Computed values

Within r²SCAN, a Mn-on-Cr substitution (Mn_Cr) in NaCaCrH₆ (space group F4̄3m, cubic) (1 in every 4 substituted) is found to have a cell parameter a of 7.208 Å, a mean dopant–neighbour distance over the 6 closest atoms of 1.632 Å and a relative change in mean atomic volume of -1.054 %.
Co₃Al₄ (space group R3m, rhombohedral) was studied in PBEsol, where its cell parameter a equals 2.702 Å, its lattice parameter c equals 42.66 Å, its ρ_calc equals 5.259 g/cc, its mean distance to the closest neighbouring atom equals 2.470 Å and its shortest interatomic distance equals 2.407 Å.
Within r²SCAN, Hf substituting for Ti in Ti2AlSn (space group P4/mmm) (1 in 16) is found to have a cell parameter a of 4.100 Å, a lattice parameter c of 4.187 Å, a mean dopant–neighbour distance over the 12 closest atoms of 2.954 Å and a relative change in mean atomic volume of 0.997 %.
Within r²SCAN, a P-on-Te substitution (P_Te) (site 2 of 3) in Sc₅Te₈ (space group C2/m, monoclinic) (1 in every 16 substituted) is found to have a cell parameter a of 13.65 Å, a length of lattice vector b of 8.233 Å, a lattice parameter c of 9.767 Å, a mean dopant–neighbour distance over the 3 closest atoms of 2.536 Å and a relative change in mean atomic volume of -0.774 %.
HfZrSbAs (space group P6₃mc, hexagonal) was studied in r²SCAN, where its cell parameter a equals 3.919 Å and its lattice parameter c equals 13.25 Å.
CsCaN₃O₆ (space group R3, rhombohedral) was studied in r²SCAN, where its cell parameter a equals 7.814 Å and its lattice parameter c equals 9.597 Å.
Sn4PSe3 (space group I4/mmm) was studied in r²SCAN, where its cell parameter a equals 5.872 Å, its lattice parameter c equals 11.90 Å, its ρ_calc equals 6.010 g/cc, its mean distance to the closest neighbouring atom equals 2.877 Å and its shortest interatomic distance equals 2.775 Å.
A Pb-on-In substitution (Pb_In) in Hg₂InAlCl₄ (space group Cm, monoclinic) (1 in every 4 substituted) was studied in r²SCAN, where its cell parameter a equals 6.042 Å, its length of lattice vector b equals 13.31 Å, its lattice parameter c equals 6.351 Å, its mean dopant–neighbour distance over the 8 closest atoms equals 3.183 Å and its relative change in mean atomic volume equals -0.235 %.
Hg substituting for Au in CaAu2In (space group Fm-3m) (1 in 16) was studied in r²SCAN, where its cell parameter a equals 7.009 Å, its mean dopant–neighbour distance over the 8 closest atoms equals 3.098 Å and its relative change in mean atomic volume equals 0.982 %.
Within r²SCAN, an Al-on-Co substitution (Al_Co) (site 3 of 4) in Fe₆Co₄PtNi (space group P4mm, tetragonal) (with 12.5% aluminum) is found to have a cell parameter a of 2.774 Å, a lattice parameter c of 18.67 Å, a mean dopant–neighbour distance over the 8 closest atoms of 2.524 Å and a relative change in mean atomic volume of 0.799 %.
Within r²SCAN, Cd substituting for Zn in CuZnGaSe3 (space group Cm) (1 in 6) is found to have a cell parameter a of 13.21 Å, a length of lattice vector b of 3.989 Å, a lattice parameter c of 5.657 Å, a mean dopant–neighbour distance over the 4 closest atoms of 2.618 Å and a relative change in mean atomic volume of 1.394 %.
Within r²SCAN, TaMo₆ (space group R3̄, rhombohedral) is found to have a cell parameter a of 11.84 Å, a lattice parameter c of 2.755 Å, a ρ_calc of 11.27 g/cc, a mean distance to the closest neighbouring atom of 2.722 Å and an average distance between Ta and its 8 nearest neighbours of 2.758 Å.
Within PBEsol, D019 WIr₃ (space group P6₃/mmc, hexagonal) is found to have a cell parameter a of 5.487 Å and a lattice parameter c of 4.385 Å. Experimentally, WIr3 (P63/mmc) has a = 5.496, c = 4.39 Å (diffraction).
An Al-on-Ti substitution (Al_Ti) in anti-CdI2-type Ti₂O (space group P3̄m1, trigonal) (1 in every 18 substituted) was studied in r²SCAN, where its cell parameter a equals 2.937 Å, its lattice parameter c equals 4.834 Å, its mean dopant–neighbour distance over the 3 closest atoms equals 2.211 Å and its relative change in mean atomic volume equals -0.548 %.
Within r²SCAN, a Pt-on-Cu substitution (Pt_Cu) in SrCu₂Si₂ (space group I4/mmm, tetragonal) (1 in every 10 substituted) is found to have a cell parameter a of 4.191 Å, a lattice parameter c of 9.893 Å, a mean dopant–neighbour distance over the 4 closest atoms of 2.433 Å and a relative change in mean atomic volume of 0.781 %.
Zr₅BN₄ (space group I4/m, tetragonal) was studied in r²SCAN, where its cell parameter a equals 7.359 Å and its lattice parameter c equals 4.631 Å.
Within r²SCAN, a Sb-on-Te substitution (Sb_Te) (site 3 of 6) in MgCd₂Zn₃Te₆ (space group Pm, monoclinic) (1 in every 12 substituted) is found to have a cell parameter a of 7.769 Å, a length of lattice vector b of 4.399 Å, a lattice parameter c of 11.08 Å, a mean dopant–neighbour distance over the 4 closest atoms of 2.688 Å and a relative change in mean atomic volume of -0.112 %.
BaBi₂ (space group I4₁/amd, tetragonal) was studied in PBEsol, where its cell parameter a equals 6.665 Å, its lattice parameter c equals 9.482 Å, its ρ_calc equals 8.756 g/cc, its mean distance to the closest neighbouring atom equals 3.525 Å and its average distance between Bi and its 6 nearest neighbours equals 3.339 Å.
A N-on-O substitution (N_O) (6-fold site) in Ba₂SrRuO₆ (space group I4/m, tetragonal) (1 in every 24 substituted) was studied in r²SCAN (remark: not the ground state), where its cell parameter a equals 5.981 Å, its lattice parameter c equals 8.704 Å, its ⟨dNN⟩ at the dopant site equals 1.700 Å and its relative change in mean atomic volume equals 0.333 %.
Within r²SCAN, Ta₂Nb₉ (space group C2/m, monoclinic) is found to have a cell parameter a of 13.62 Å, a length of lattice vector b of 4.671 Å and a lattice parameter c of 7.186 Å.
A thin (110)-oriented layer of PdCd (~11 Å thick) was studied in PBEsol, where its cell parameter a equals 3.673 Å, its length of lattice vector b equals 4.246 Å, its mean distance to the closest neighbouring atom equals 2.771 Å and its thickness t measured between outermost atomic centres equals 8.738 Å.
Within r²SCAN, Y₈FeSb₃Te₄ (space group R3̄m, rhombohedral) is found to have a cell parameter a of 8.634 Å, a lattice parameter c of 21.64 Å, a ρ_calc of 5.857 g/cc, a mean distance to the closest neighbouring atom of 2.943 Å and an average distance between Te and its 6 nearest neighbours of 3.197 Å.
Te2Se (space group P63mc) was studied in r2SCAN+D3(BJ), where its cell parameter a equals 4.073 Å, its lattice parameter c equals 12.68 Å, its ρ_calc equals 6.090 g/cc, its mean distance to the closest neighbouring atom equals 2.901 Å and its average spacing between neighboring layers equals 6.341 Å.
An In-on-Zn substitution (In_Zn) (site 1 of 2) in AgZn₂Ga (space group R3m, rhombohedral) (with 5.56% indium) was studied in r²SCAN, where its cell parameter a equals 2.938 Å, its lattice parameter c equals 25.83 Å, its mean dopant–neighbour distance over the 12 closest atoms equals 2.924 Å and its relative change in mean atomic volume equals 1.677 %.